Calculated properties

Al1 Nb1 Ru2 (P4/mmm) by DFT-PBEsol -> V/N 14 Å³/atom; vs measured: Al1 Nb1 Ru2 (Fm-3m): volume = 14.43 Å³/atom (diffraction)
ordered Mg4Ag3Al0.5In0.5 (I4/mmm) by PET-OMAD-S (machine-learned potential) -> V/N 18 Å³/atom
Ca2CoCuO4 (Cmmm) by DFT (r2SCAN) (remark: doubtful) -> V/N 12 Å³/atom
B3 Cs1 S5 (P1), -1.5% uniaxial strain along [100] by DFT-PBEsol -> V/N 23 Å³/atom
CaCoSb2 (P4/nmm), at 6 GPa by DFT (LDA) -> V/N 20 Å³/atom
TaFeGa5 (P4/mmm), -1.5% biaxial strain in the (001) plane by DFT-PBEsol -> V/N 15 Å³/atom
zinc metavanadate (ZnV2O6) (C2), -2% uniaxial strain along [100] by PET-OMat-S (machine-learned potential) -> V/N 14 Å³/atom; vs measured: unstrained ZnV2O6 (C2): volume = 11.07 Å³/atom (diffraction)
Au2 Ca5 (C2/c), -3.6% uniaxial strain along [010] by DFT (r2SCAN) -> V/N 31 Å³/atom; vs measured: unstrained Au2 Ca5 (C2/c): volume = 31.50 Å³/atom (diffraction)
Al1 Co5 Ir1 Mo1 (Amm2), -1.5% biaxial strain in the (100) plane by MACE-MPA-0 (machine-learned potential) -> V/N 12 Å³/atom
SnH3Cl (Cmc21) by PET-OMat-S+D3(BJ) (machine-learned potential) -> V/N 18 Å³/atom
tetragonal silicon disulfide by rSCAN -> V/N 22 Å³/atom; vs measured: volume = 21.34 Å³/atom (diffraction)
ordered Cd0.4Zn0.6Se0.2S0.2Te0.6 (Cm), Cm order with 56% unlike pairs by DFT (r2SCAN) -> V/N 28 Å³/atom
wurtzite lithium bromide, at 3 GPa by optB88-vdW -> V/N 23 Å³/atom; vs measured: LiBr (Fm-3m) at ambient pressure: volume = 20.81 Å³/atom (diffraction)
ordered Ge0.5Si2Sn0.5C2 (Cm) by DFT-PBEsol -> V/N 13 Å³/atom
Cu5 In4 Pt1 (P3m1) by DFT-PBEsol -> V/N 17 Å³/atom
Cu4 Sn2 Sr1 (I4/mcm) by PET-OMat-S (machine-learned potential) -> V/N 19 Å³/atom
Ge4 Ta1 Zr5 (P4/m), +1% biaxial strain in the (001) plane by GAM -> V/N 19 Å³/atom
Ag1 Hf1 Zr2 (P4/mmm), -2% biaxial strain in the (110) plane by DFT-PBEsol -> V/N 20 Å³/atom
ordered Mg0.25Cd0.5Zn0.25Te (R3m), R3m order with 20% unlike pairs by hybrid DFT (HSE06) -> V/N 33 Å³/atom
LaTlS2 (R-3m) by DFT-PBEsol -> V/N 28 Å³/atom
In3 S4 Sb1 Te2 (Cm), -0.8% uniaxial strain along [001] by PET-OMAD-S+D3(BJ) (machine-learned potential) -> V/N 29 Å³/atom
Co3Ge (Fm-3m) by DFT (r2SCAN) -> V/N 11 Å³/atom
ordered Mg0.5Hg0.25Cd0.25Se (P3m1) by PET-OMat-S+D3(BJ) (machine-learned potential) -> V/N 27 Å³/atom
Ag1 As1 Ca1 (P-6m2) by PET-OMAD-S (machine-learned potential) -> V/N 22 Å³/atom; vs measured: Ag1 As1 Ca1 (P-62m): volume = 21.32 Å³/atom (diffraction)
Co1 Nb1 Sn1 (P-62m) by DFT (r2SCAN) -> V/N 16 Å³/atom; vs measured: Co1 Nb1 Sn1 (F-43m): volume = 17.53 Å³/atom (diffraction)
B1 Ca1 Pd3 (Pm-3m) by PBEsol+U -> V/N 15 Å³/atom
Co1 Pd1 Si4 (R-3m) by MACE-MPA-0 (machine-learned potential) -> V/N 15 Å³/atom
chalcopyrite copper gallium sulfide, -0.75% uniaxial strain along [100] by DFT (r2SCAN) -> V/N 19 Å³/atom; vs measured: unstrained CuGaS2 (I-42d): volume = 18.75 Å³/atom (diffraction)
Y2NiPdSi (Imm2) by DFT-PBEsol -> V/N 18 Å³/atom
As4 Ba1 Fe2 O14 (C2/c) by MACE-MPA-0 (machine-learned potential) (remark: not the ground state) -> V/N 15 Å³/atom
C2 Nb3 (P4/mbm) by OFR2 -> V/N 12 Å³/atom
Ba2 Bi1 O2 Sc1 Te3 (Cm) by MACE-MPA-0 (machine-learned potential) -> V/N 29 Å³/atom